Computed values

formula & symmetry & measured & theory & remark & result \\
\hline
monoclinic AlI$_{3}$ & P2$_{1}$/c & - & RPBE & it relaxed far from the starting structure & length of lattice vector a 11.037 Å; lattice parameter b 7.804 Å; lattice constant c 14.382 Å; lattice angle β 110.28 deg \\
layered Cs$_{3}$Sb$_{2}$I$_{9}$ & - & band gap 2.05 eV (layered perovskite) & HSE06 hybrid DFT & - & calculated E$_{gap}$ 2.04 eV \\
Tl3VS4 & I-43m & a = 7.497 Å (cubic) & r²SCAN+D3 & - & length of lattice vector a 7.515 Å \\
delafossite CuCrO$_{2}$ & - & highest zone-centre phonon 702.7 cm⁻¹ (3-layer polytype, powder, Raman) & r²SCAN+U, harmonic & without LO-TO splitting & maximum zone-center phonon frequency (no LO-TO splitting) 703 cm-1 \\
MgTa2O6 & P42/mnm & a = 4.719, c = 9.2 Å (diffraction) & BLYP & - & length of lattice vector a 4.811 Å; lattice constant c 9.316 Å \\
marcasite FeTe$_{2}$ & - & - & vdW-DF2 & - & calculated smallest direct band-gap energy E$_{g}$,dir 0.60 eV \\
η-TiNi$_{3}$ & - & formation enthalpy -0.437 eV per atom (by direct synthesis calorimetry) & DFT (PBE) & - & enthalpy of formation -0.49 eV per atom \\
L21 Cu$_{2}$MnIn & - & a = 6.18 Å (L2_1) & DFT (PBEsol) & - & length of lattice vector a 6.089 Å \\